Q: What does rev-vdW-DF2 give for CdMoTeO6 (space group P-421m)?
A: The average volume per atom is 14.2 Å^3/atom.
As measured, it has a volume of 14.05 Å³/atom (diffraction).

Q: What does r²SCAN+rVV10, corrected for spin-orbit coupling give for monoclinic WO3 (space group P21/c)?
A: The ΔH$_f$ is -2.32 eV atom⁻¹.
Experimentally, WO3 (P21/c) has a formation enthalpy of -842.7 kJ/mol (monoclinic, 298 K).

Task: estimate the B3LYP result for chalcopyrite CuSe$_2$Tl.
Answer: ΔH$_f$ -0.34 eV atom⁻¹
Experiment gives it a formation enthalpy of -98 kJ/mol (at 298 K, by electromotive force measurements).

Task: estimate the DFT-LDA result for Au$_3$Ho (space group Pmmn, orthorhombic).
Answer: lattice parameter a 4.913 Å, unit-cell edge length b 5.920 Å and c-axis length 5.035 Å
In the lab, it shows a = 4.966, b = 6.06, c = 5.086 Å (diffraction, on the paper's own axes).

Task: estimate the r²SCAN+D3 result for tetragonal BiOBr (space group P4/nmm).
Answer: lattice parameter a 3.918 Å and c-axis length 8.201 Å
When BiOBr (P4/nmm) is measured, a = 3.915, c = 8.076 Å (tetragonal).

Q: What does r²SCAN give for spinel zinc thiochromite (space group Fd$\bar{3}$m, cubic)?
A: The computed lowest direct bandgap is 1.07 eV.

Task: estimate the B3LYP result for Bi$_2$Cl$_3$Cs$_3$I$_6$ (space group P$\bar{3}$m1, trigonal) (remark: it relaxed far from the starting structure).
Answer: ΔH$_f$ -1.25 eV atom⁻¹

Task: estimate the optB88-vdW result for BaO$_{11}$V$_6$ (space group P6$_3$/mmc, hexagonal).
Answer: average volume per atom 10.8 Å^3/atom

Task: estimate the r²SCAN result for Cd2SnO4 (space group Pbam).
Answer: lattice parameter a 5.586 Å, unit-cell edge length b 9.935 Å and c-axis length 3.200 Å
Measurements on Cd2SnO4 (Pbam) find a = 5.546, b = 9.888, c = 3.193 Å (diffraction, on the paper's own axes).

Task: estimate the HSEsol result for lead chlorophosphate (space group P6$_3$/m, hexagonal).
Answer: high-frequency dielectric constant 4.00

Q: What does SCAN give for hexagonal Laves phase zirconium dialuminide?
A: The lattice parameter a is 5.276 Å and the c-axis length is 8.742 Å.
Experimentally, ZrAl2 (P63/mmc) has a = 5.282, c = 8.748 Å (Zn2Mg type).

Task: estimate the DFT-LDA result for cubic strontium germanate.
Answer: average volume per atom 10.7 Å^3/atom
When SrGeO3 (C2/c) is measured, the volume is 15.91 Å³/atom (293 K, diffraction).

Task: estimate the HSE result for cerium tetraboride (space group P4/mbm, tetragonal).
Answer: lattice parameter a 7.230 Å and c-axis length 4.121 Å
When it is measured, a = 7.205, c = 4.09 Å (UB4 type, X-ray diffraction).

Task: estimate the PBE0 result for Ga$_4$S$_7$Sn (space group Pc, monoclinic).
Answer: computed energy band gap 3.89 eV
Measurements on it find a band gap of 3.1 eV (monoclinic).

Q: What does vdW-DF2 give for hcp thulium?
A: The longitudinal wave velocity v$_l$ is 3.06 km s⁻¹, the shear wave velocity is 1.78 km s⁻¹ and the θ$_{Debye}$ is 186 K.
Experimentally, it has a longitudinal speed of sound of 3.02 km/s, a transverse speed of sound of 1.77 km/s and a Debye temperature of 200 K (low-temperature limit).

Task: estimate the BEEF-vdW result for TiNiSb (space group F-43m).
Answer: lattice parameter a 5.975 Å
In experiments on TiNiSb (F-43m), a = 5.872 Å (diffraction).

Task: estimate the vdW-DF2 result for PbB4O7 (space group Pmn21).
Answer: average volume per atom 9.1 Å^3/atom
In the lab, it shows a volume of 8.58 Å³/atom (293 K, diffraction).

Task: estimate the BLYP result for rock-salt cesium fluoride.
Answer: G$_{iso}$ 9.26 GPa, Young's modulus of a randomly oriented polycrystal 23.9 GPa, isotropic Poisson's ratio 0.290, c$_{11}$ 33.4 GPa, c$_{12}$ 11.8 GPa and c$_{13}$ 11.8 GPa
In the lab, it shows a shear modulus of 9.61 GPa (NaCl structure, polycrystal, 298 K, Voigt-Reuss-Hill average of single-crystal constants, from single-crystal elastic constants), a Young's modulus of 25.41 GPa (NaCl structure, polycrystal, 298 K, Voigt-Reuss-Hill average of single-crystal constants, from single-crystal elastic constants), a Poisson's ratio of 0.318 (Voigt-Reuss-Hill average of Haussühl's measured elastic constants), a C11 of 44.06 GPa (NaCl structure, single crystal, 298 K, adiabatic, ultrasonic) and a C12 of 13.8 GPa (NaCl structure, single crystal, 298 K, adiabatic, ultrasonic).

Task: estimate the rVV10 result for α-cobalt(II) iodide (space group P$\bar{3}$m1, trigonal).
Answer: average volume per atom 28.7 Å^3/atom

Task: estimate the r²SCANh result for AlB2-type VB2 (space group P6/mmm).
Answer: bulk elastic modulus 308 GPa
As measured, it has a bulk modulus of 286 GPa.

Task: estimate the revPBE result for Co$_2$Na$_7$O$_6$ (space group C2/c, monoclinic).
Answer: ΔH$_f$ -1.17 eV atom⁻¹

Q: What does r²SCANh give for pentaniobium trisilicide (space group I4/mcm, tetragonal)?
A: The ΔH$_f$ is -0.80 eV atom⁻¹.
Experiment gives Nb5Si3 (I4/mcm) a formation enthalpy of -116 kcal/mol (298 K).

Task: estimate the HSE06+D3 result for hcp yttrium.
Answer: G$_{iso}$ 32.1 GPa, Young's modulus of a randomly oriented polycrystal 77.3 GPa, isotropic Poisson's ratio 0.204, c$_{11}$ 94.5 GPa, c$_{12}$ 30.2 GPa and c$_{13}$ 16.3 GPa
As measured, it has a shear modulus of 25.8 GPa (hcp), a Young's modulus of 65 GPa, a Poisson's ratio of 0.24 (polycrystal, 298 K), a C11 of 77.1 GPa (hcp, single crystal, 350 K), a C12 of 28.5 GPa (hexagonal, single crystal, 298 K, adiabatic) and a C13 of 20 GPa (hexagonal, single crystal, 298 K).

Q: What does r²SCAN give for stibnite antimony trisulfide (space group Pnma, orthorhombic)?
A: The ΔH$_f$ is -0.30 eV atom⁻¹.
Measurements on it find a formation enthalpy of -36 kcal/mol (298 K).

Task: estimate the revPBE result for gallium phosphide.
Answer: bulk elastic modulus 73 GPa
As measured, it has a bulk modulus of 88.7 GPa (zincblende).

Q: What does PBE0 give for alpha-Zr (space group P63/mmc)?
A: The average volume per atom is 23.6 Å^3/atom.
As measured, it has a volume of 23.28 Å³/atom (diffraction).

Task: estimate the HSE result for Tl3PS4 (space group Pnma).
Answer: average volume per atom 29.4 Å^3/atom
Experimentally, Tl3PS4 (Pnma) has a volume of 26.53 Å³/atom (diffraction).

Q: What does optB86b-vdW give for CeRu4Sb12 (space group Im-3)?
A: The average volume per atom is 23.8 Å^3/atom.

Task: estimate the HSE06+D3 result for Co$_3$Nb (space group P6$_3$mc, hexagonal).
Answer: ΔH$_f$ 0.01 eV atom⁻¹
Experiment gives Co3Nb (phase not stated) a formation enthalpy of -14.1 kcal/mol, or -0.153 eV/atom (298 K).

Task: estimate the MS2 result for BaFeSi4O10 (space group P4/ncc).
Answer: lattice parameter a 7.519 Å and c-axis length 16.284 Å
Experimentally, it has a = 7.495, c = 16.05 Å (gillespite, X-ray diffraction).

Task: estimate the GGA-PBEsol result for AlB2-type CrB2 (space group P6/mmm).
Answer: Cr spin moment 1.02 μ_B
Measurements on it find an ordered moment of 0.5 μB (hexagonal C32 (AlB2-type), single crystal, for Cr, neutron scattering).

Q: What does GGA-PBEsol give for TaNi3 (space group P21/m)?
A: The ΔH$_f$ is -0.39 eV atom⁻¹.